Simulation summary

We ran GGA-PBE on Li3FeN2 (Ibam) and found that its magnetization M is 0.16 μB/atom.
We ran GGA-PBEsol on RbO3Br (R3m, rhombohedral) (fixed CsO3Br cell) and found that its minimum optical phonon frequency ω_min at the Γ point (imaginary modes negative) is 55.73 cm-1.
We ran LDA on ordered InP0.2As0.8 (I-4m2, tetragonal) (+1.5% axial strain in the [110] direction) and found that its mean atomic volume is 27.2 Å^3/atom.
We ran r²SCAN on Sb2B3N5 (R3m, rhombohedral) and found that its average DOS within approximately ±0.2 eV of the Fermi level is 0.267 states/eV per atom.
We ran GGA-PBEsol on Sr2TiRuO6 (I4/m, tetragonal) and found that its cell length a is 5.502 Å, its cell length c is 7.788 Å, its density ρ is 5.920 g cm⁻³ and its average distance from each atom to its closest neighbor is 2.092 Å.
When Zr3TiO6Se2 (Pm, monoclinic) is calculated with LDA, the directionally averaged hole effective mass (harmonic mean) is 0.533 mₑ.
When PbSiO4 (I-4, tetragonal) is calculated with GLLB-SC (remark: doubtful), the directionally averaged hole effective mass (harmonic mean) is 3.791 mₑ.
We ran LDA on Ti2NTe (Pmm2, orthorhombic) (fixed Hf2NTe cell) and found that its magnetization M is 0.00 μB/atom.
We ran GGA-PBEsol on ZrNbO4 (P-4m2, tetragonal) and found that its average DOS within approximately ±0.2 eV of the Fermi level is 0.637 states/eV per atom.
We ran HSE06@PBE on CdTeMoO6 (P-421m, tetragonal) and found that its calculated bandgap is 4.52 eV. When CdTeMoO6 (P-421m) is measured, the band gap is 3.59 eV (tetragonal).
We ran WC on FeCo3 (P-6m2, hexagonal) (remark: doubtful: it includes the strain energy of another functional's geometry) and found that its ΔEf is 0.05 eV atom⁻¹.
We ran PBEsol+SOC on YGa3 (Pm-3m, cubic) (remark: doubtful) and found that its Fermi-surface average of vF is 7.562 10⁵ m/s.
We ran GFN1-xTB (tight binding) on 3C-GeC (-1% biaxial strain parallel to (001)) and found that its ΔE vs. the undeformed cell is 2.271 meV/atom and its average in-plane normal stress (+ tensile, − compressive) is -2.970 GPa.
We ran GGA-PBE on TaNb2WC2 (P3m1, trigonal) and found that its average DOS within approximately ±0.4 eV of the Fermi level is 0.391 states/eV per atom.
When Sn2GaTaO6 (P4/mmm, tetragonal) is calculated with mBJ (remark: doubtful), the directionally averaged hole effective mass (harmonic mean) is 0.599 mₑ.
When Mn (Im-3m, cubic) is calculated with GGA-PBE (remark: not the ground state), the magnetization M is 0.85 μB/atom.
When FeCoPt2 (Cmmm, orthorhombic) is calculated with EAM (force field) (remark: without LO-TO splitting), the highest optical phonon frequency at Γ is 241 cm-1.
We ran GGA-PBE on ZnCd3Se2Te2 (P3m1, trigonal) and found that its density ρ is 5.393 g cm⁻³, its average distance from each atom to its closest neighbor is 2.703 Å, its cell length a is 4.447 Å, its cell length c is 14.66 Å and its ⟨dNN⟩ (Zn site, 4-fold coordination) is 2.657 Å.
We ran GGA-PBE on NaNbS2 (P63/mmc) and found that its mean atomic volume is 18.0 Å^3/atom. Experiment gives it a volume of 17.81 Å³/atom (diffraction).
When CoAg2Cu (P-6m2, hexagonal) (-0.5% biaxial strain parallel to (0001)) is calculated with GGA-PBE, the magnetization M is 0.44 μB/atom.
When cubic perovskite PbTiO3 is calculated with HSE, the calculated minimum direct band gap is 2.753 eV.
When ordered Ge0.25Si0.75 (P-4m2, tetragonal) (+1.2% biaxial strain parallel to (100)) is calculated with r²SCAN, the mean atomic volume is 21.1 Å^3/atom.
We ran MACE-MPA-0 (machine-learned potential) on ordered Mg0.75Zn0.25O (Cmmm, orthorhombic) (+1.2% biaxial strain parallel to (001)) and found that its ΔE vs. the undeformed cell is 2.907 meV/atom and its average in-plane normal stress (+ tensile, − compressive) is 3.913 GPa.
When NaTlZn2F6 (Pmm2, orthorhombic) is calculated with GGA-PBE, the effective mass of electrons is 0.63 mₑ.
When ordered Hf0.25Zr0.75O2 (Amm2, orthorhombic) (-1.5% biaxial strain parallel to (001)) is calculated with GGA-PBE, the ΔE vs. the undeformed cell is 9.297 meV/atom and the average in-plane normal stress (+ tensile, − compressive) is -8.435 GPa.
We ran MACE-MPA-0 (machine-learned potential) on IrPt (R-3m, rhombohedral) (+1.5% biaxial strain parallel to (10-10)) and found that its ΔE vs. the undeformed cell is 9.898 meV/atom and its average in-plane normal stress (+ tensile, − compressive) is 6.869 GPa.
We ran r²SCAN+SOC on PdAu4Cu3Sn4 (C2/m, monoclinic) (-1.2% axial strain in the [001] direction) and found that its average DOS within approximately ±0.4 eV of the Fermi level is 0.318 states/eV per atom.
We ran GGA-PBEsol on a sheet of Mo2S3Se and found that its cell length a is 3.171 Å, its unit-cell edge length b is 5.488 Å, its average distance from each atom to its closest neighbor is 2.409 Å, its z_max − z_min of the atomic positions is 3.272 Å, its d_min(Mo–first shell) is 2.384 Å and its maximum first-shell bond length around molybdenum is 2.517 Å.
We ran MACE-MPA-0 (machine-learned potential) on BeZn2S2Te (Imm2) and found that its mean atomic volume is 21.0 Å^3/atom.
When Ag3Cu3Sn2 (Pmm2, orthorhombic) ((001)-plane biaxial strain: +1.5%, cell clamped out of plane) is calculated with PW91, the average DOS within approximately ±0.2 eV of the Fermi level is 0.264 states/eV per atom.
When TaCr4C5 (R-3m) (no spin) is calculated with GGA-PBEsol, the mean atomic volume is 8.8 Å^3/atom.
When RhAgCu (P3m1, trigonal) is calculated with RPBE, the calculated bandgap is 0.00 eV.